Computed values

Within r²SCAN, majindeite (Mg2Mo3O8) (remark: doubtful: a label or description may not fit the structure that was computed) is found to have a formation energy per atom of -2.37 eV/atom.

LaTaO4 [Cmc21] was studied in B3PW91, where its calculated largest energy gap near the Fermi level equals 5.217 eV and its calculated HOMO-LUMO gap equals 5.217 eV.

Co substituting for Ir in IrRhIn2 [Fm-3m] (1 in 8) was studied in GGA-PBEsol, where its density of states within about 0.4 eV of the Fermi energy equals 0.507 states/eV per atom, its spin polarization around the Fermi energy equals 1.32 % and its max. atomic spin moment ms equals 0.817 μ_B.

The (101) surface of Mg2Pt4Pd2B [I4/mmm] (9.3 Å film) was studied in GGA-PBEsol, where its electron work function equals 5.10 eV.

Neutral antisite Mo on the Pt sublattice in Mo6PtNi [#123] (32-atom host supercell) was studied in vdW-DF3-opt1, where its density of states within about 0.4 eV of the Fermi energy equals 0.938 states/eV per atom.

Te substituting for I (site 1 of 2) in KScTl2I6 [R3] (1 in 18) was studied in v2-sregTM (remark: doubtful: the moment doesn't fit the electron count, so bands are partly filled on this k-mesh), where its total spin magnetic moment of the cell equals 1.203 μ_B and its max. atomic spin moment ms equals 0.345 μ_B.

AgGaO2 [I-42d] was studied in SevenNet-l3i5 (machine-learned potential), where its average volume per atom equals 14.2 A^3/atom. When AgGaO2 (Pna21) is measured, the volume is 13.59 Å³/atom (293 K, diffraction).

NbIr3 [#194] was studied in r²SCAN+SOC, where its density of states within about 0.2 eV of the Fermi energy equals 0.366 states/eV per atom.